First-principles data

Calculations on an isolated sheet of BAs [P6<sub>3</sub>/mmc, No. 194] (3-layer) with rev-vdW-DF2 (remark: doubtful: the gap is so narrow that the bands may be crossed or inverted) yield a calculated band gap of 0.1 eV. In experiments on bulk BAs (cubic (zinc blende), F-43m), the band gap is 1.82 eV (single crystal, 300 K, UV-visible absorption).
With PBEsol, we obtain for TiMo<sub>3</sub>CN<sub>3</sub> [P3m1, No. 156] a density of 8.186 g/cm³, a mean distance to the nearest neighbour of 2.132 Å, a lattice constant a of 2.851 Å, a lattice constant c of 11.23 Å, a mean distance from N to its 6 nearest neighbours of 2.167 Å and a mean distance from C to its 6 nearest neighbours of 2.156 Å.
Calculations on BaPbGe<sub>2</sub> [C2/m, No. 12] with PBE yield a formation energy of -0.3 eV/atom.
Calculations on Ge substituting for N in zinc-blende ScN [F-43m] (1 in 16) with PBE yield a net spin moment of the cell of 0.999 μB and a largest spin moment on one atom of 0.275 μB.
Calculations on a (10-10)-oriented slab of AlN (ca. 8 Å thick, outermost aluminum exchanged for boron) with PBE yield an ionization energy of 6.5 eV.
Calculations on WMoB4 [R3m] with PW91 yield a density of states within about 0.4 eV of the Fermi level of 0.278 states/eV per atom.
Calculations on Hf<sub>2</sub>S [P6<sub>3</sub>/mmc, No. 194] with PBEsol yield a volume of 19 Å³/atom.
With MACE-MPA-0 (machine-learned potential), we obtain for ScZnAlO<sub>4</sub> [R3m, No. 160] a formation energy of -2.6 eV/atom.
Calculations on the (010) surface of CdTaVO6 [Cm] (3.7 Å film) with CHGNet 0.3.0 (machine-learned potential) yield a surface energy of 0.4 J/m2.
Calculations on Sn<sub>Ti</sub> in HfZrTiN<sub>3</sub> [P3m1, No. 156] (+3% biaxial strain in the (0001) plane, 1/4 doping) with PBE yield a density of states within about 0.4 eV of the Fermi level of 0.374 states/eV per atom.
With SevenNet-0 (machine-learned potential), we obtain for the (001) surface of Mg2Ag [I4/mmm] (5.0 Å film) a surface energy of 0.5 J/m2.
Calculations on Pb<sub>3</sub>CdSe<sub>2</sub>Te<sub>2</sub> [R3m, No. 160] with PBEsol yield a lattice constant a of 4.358 Å and a lattice constant c of 42.42 Å.
Calculations on Ga<sub>Si</sub> (site 2 of 2) in NbSiC<sub>2</sub> [P3m1, No. 156] (25% Ga-doped) with LDA (remark: doubtful) yield a lattice constant c of 10.88 Å, a mean distance from the doped site to its 4 nearest neighbours of 2.015 Å and a change in volume per atom of 2.737 %.
Calculations on neutral O<sub>i</sub> in tetragonal BaTiO<sub>3</sub> (30-atom cell, μ<sub>i</sub> = μ<sub>i</sub>(pure element)) with vdW-DF (remark: doubtful: it includes the strain energy of another functional's geometry) yield a formation energy of 2.3 eV.
Calculations on the (11-20) surface of Al2CTe [R3m] (5.4 Å film) with PBEsol (remark: doubtful: the gap is so narrow that the bands may be crossed or inverted) yield a calculated smallest direct gap of 0.167 eV.
Calculations on P<sub>S</sub> in cattierite (CoS<sub>2</sub>) (substitution level 1/16) with MACE-MPA-0 (machine-learned potential) yield a substitution energy of -0.5 eV.
With LDA, we obtain for Al<sub>5</sub>GaN<sub>6</sub> [P31m, No. 157] a mean electron effective mass of 0.30 m_e.
Calculations on Si<sub>Sn</sub> (site 2 of 2) in ZrSn<sub>3</sub>O<sub>8</sub> [Immm, No. 71] (substitution level 1/6) with r²SCAN yield a lattice constant a of 6.323 Å, a lattice constant b of 6.675 Å, a lattice constant c of 6.708 Å, a mean distance from the doped site to its 6 nearest neighbours of 1.866 Å and a change in volume per atom of -4.595 %.
Calculations on an isolated sheet of 1T-PtSSe (1L) with LDA (remark: doubtful) yield an ionization energy of 5.6 eV.
With WC, we obtain for P<sub>N</sub> (site 2 of 2) in HfWN [P31m, No. 157] (substitution level 1/9) a density of states within about 0.4 eV of the Fermi level of 0.350 states/eV per atom.
With SevenNet-0 (machine-learned potential), we obtain for a neutral Al vacancy (site 2 of 2) in TaTiAl6 [P-6m2] (24-atom cell, from the pure elements) a formation energy of 1.4 eV.
Calculations on the (11-20) surface of NbMoB4 [P6/mmm] (6.2 Å film) with PBE (remark: doubtful: it includes the strain energy of another functional's geometry) yield a surface energy of 2.2 J/m2.
With optB88-vdW, we obtain for a (001) film of Ta2VC3 (about 14 Å thick ({110} on the underlying cubic axes), with Hf for the outermost Ta) a work function of 3.7 eV.
Calculations on a ScAlN<sub>2</sub>(110) slab [P4/mmm, No. 123] (film 6.4 angstroms in thickness) with PBEsol yield a calculated band gap of 1.3 eV.